First-principles data

In experiments on LaInO3 (Pnma), the volume is 13.97 Å³/atom (295 K, diffraction). We ran r2SCAN+SOC on lanthanum indium oxide (space group P63/mmc, #194) and found that its cell volume per atom is 16 Å³/atom.

We ran r2SCAN on Mg4Cu3AgSb4 (space group P-43m, #215) and found that its B_0 is 73 GPa.

We ran PET-OMAD-S+D3(BJ) (machine-learned potential) on Sb4Te4Se3S (space group P1) and found that its G_H is 16.87 GPa, its Young's modulus (Voigt–Reuss–Hill average) is 44.80 GPa, its Γ-point frequency of the computational cell's topmost phonon branch is 276.1 cm^-1, its Voigt-Reuss-Hill Poisson ratio ν_VRH is 0.328, its polycrystalline longitudinal sound velocity is 3.136 km s⁻¹ and its isotropic aggregate V_S is 1.587 km s⁻¹.

When Si3C (space group R3m, #160) (at a pressure of 5 GPa) is calculated with vdW-DF2, the density of states within about 0.2 eV of the Fermi energy is 0.098 states/eV per atom.